According to r2SCAN, hexagonal Na6PBi (P-6m2) ((0001) plane strained biaxially by +1.5%) has a volume per atom of 27.5 A^3/atom.

According to PBEsol, orthorhombic B5N3As2 (Imm2) has a volume per atom of 8.6 A^3/atom.

At the MACE-MPA-0 (machine-learned potential) level, monoclinic Si8C5Ge3 (Pm) (external pressure of 10 GPa) shows a volume per atom of 12.9 A^3/atom.

Measurements on AgI (P6mm) find a volume of 34.45 Å³/atom (diffraction). At the optB88-vdW level, tetragonal silver(I) iodide (P4/nmm) shows a volume per atom of 31.7 A^3/atom.

At the PBEsol level, monoclinic Ge2Si (C2/m) ((010) plane strained biaxially by -0.5%) shows a volume per atom of 21.8 A^3/atom.

According to PET-OMat-S (machine-learned potential), tetragonal FeCo3 (P4/mmm) ((100) plane strained biaxially by +2%) has a volume per atom of 11.4 A^3/atom.

According to MACE-MPA-0+D3(BJ) (machine-learned potential), trigonal ordered HfS0.5Se1.5 (P3m1) ((0001) plane strained biaxially by -0.5%) has a volume per atom of 23.1 A^3/atom.

According to PBE, PtAl7 (R-3m) has a volume per atom of 16.3 A^3/atom.

At the PBE level, orthorhombic Cd2HgS3 (Imm2) ((001) plane strained biaxially by -0.75%) shows a volume per atom of 26.4 A^3/atom.

At the rev-vdW-DF2 level, GeSb2Te4 (R3m) shows a volume per atom of 31.2 A^3/atom.

According to PET-MAD-S 1.6 (machine-learned potential), rhombohedral ordered In2S1.5Se1.5 (R32) ((10-10) plane strained biaxially by -2.4%) has a volume per atom of 23.5 A^3/atom.

According to PET-OMat-S (machine-learned potential), MgHgSeTe (Pmm2) has a volume per atom of 32.1 A^3/atom.